Task: estimate the r2SCAN meta-GGA result for In₅Ir₂Sr (space group Immm).
Answer: formation energy -0.39 eV per atom

Task: estimate the r2SCAN meta-GGA result for a (111)-oriented W₂BaO₆ surface (space group C2/m).
Answer: surface energy 0.63 J/m²

Task: estimate the r2SCAN meta-GGA result for the (11-2) surface of Sr2SiS4 (space group P21/m).
Answer: surface energy 0.44 J/m²

Task: estimate the r2SCAN meta-GGA result for La2NiGa (space group Amm2).
Answer: density 6.51 g/cm³, energy above competing phases 70 meV/atom, cohesive energy 4.26 eV/atom and states at Fermi level 0.83 per eV per atom

Task: estimate the r2SCAN meta-GGA result for FeBi₂O₆ (space group C2/c).
Answer: density 7.72 g/cm³, energy above competing phases 67 meV/atom and cohesive energy 4.06 eV/atom

Q: What does r2SCAN meta-GGA give for CoMnB (space group Fmmm)?
A: The formation energy is -0.22 eV per atom.

Task: estimate the r2SCAN meta-GGA result for Co₈H (space group P3̄m1).
Answer: net magnetic moment 1.56 μB per atom

Experimentally, Tl2S (P-3m1) has a volume of 28.71 Å³/atom (diffraction).
Q: What does r2SCAN meta-GGA give for dithallium sulfide (space group P3̄m1)?
A: The volume is 31.9 Å³ per atom.

Q: What does r²SCAN+rVV10 give for NaBiSe2 (space group R-3m)?
A: The volume is 26.4 Å³ per atom.

Task: estimate the r²SCAN+rVV10 result for W₃V₃Si₂ (space group R32).
Answer: net magnetic moment 0.00 μB per atom

Task: estimate the r²SCAN+rVV10 result for ZnHg₂TeSe₂ (space group Cmc2₁).
Answer: formation energy -0.36 eV per atom

Task: estimate the r²SCAN+rVV10 result for ScRhTe (space group F-43m).
Answer: net magnetic moment 0.00 μB per atom

Q: What does r²SCAN+DMFT at 600 K with a fixed double counting, paramagnetic give for V₅C₂ (space group C2/c)?
A: The paramagnet's gap by DMFT is 0.0 eV, the mass enhancement by DMFT is 1.21, the electronic heat capacity coefficient γ by DMFT, per formula unit is 7.4 mJ/(mol K²), the largest instantaneous local moment along one axis by DMFT is 1.79 μB and the paramagnet's largest lasting local moment along one axis by DMFT is 0.11 μB.

Q: What does r2SCAN meta-GGA give for a (112)-oriented Ga₅CoGd surface (space group P4/mmm)?
A: The surface energy is 1.23 J/m².

Q: What does r2SCAN meta-GGA give for Co₂TiSc (space group Fm3̄m)?
A: The largest atomic moment is 1.29 μB, the magnetisation is 0.21 T and the size of the spin polarisation at Fermi level is 75 %.

Q: What does r²SCAN+rVV10 give for Sn₅CdLa₈ (space group I4̄)?
A: The volume is 33.4 Å³ per atom.

Q: What does the RPA on formation and cohesion (on r²SCAN's orbitals) give for Pt₃MgO₆ (space group Cmmm)?
A: The formation energy by the RPA is -1.06 eV per atom and the cohesive energy by the RPA is 4.35 eV per atom.

Q: What does r2SCAN meta-GGA give for Mn2FeAl (space group Imm2)?
A: The largest atomic moment is 3.22 μB, the magnetisation is 0.00 T, the size of the spin polarisation at Fermi level is 0.00 % and the lead of parallel spins over the best other order is -63 meV per magnetic atom.

Q: What does r2SCAN meta-GGA give for a (11̄0)-oriented Al₁₃Mn₂ surface (space group P1̄)?
A: The work function is 4.26 eV.

Q: What does r2SCAN meta-GGA give for Sn₂Cu₂Sr (space group I4/mmm)?
A: The formation energy is -0.35 eV per atom.

Task: estimate the r2SCAN meta-GGA result for the (21-32) surface of Sm3Mg2Al (space group P-3m1).
Answer: surface energy 1.11 J/m²

Task: estimate the r2SCAN meta-GGA result for MgZrN2 (space group I41/amd).
Answer: net magnetic moment 0.00 μB per atom

Q: What does r²SCAN+rVV10 give for a (100)-oriented ZrCa₄N₄ surface (space group P1̄)?
A: The surface energy is 1.30 J/m².

Q: What does r2SCAN meta-GGA give for InCoGe (space group Pnma)?
A: The formation energy is 0.05 eV per atom.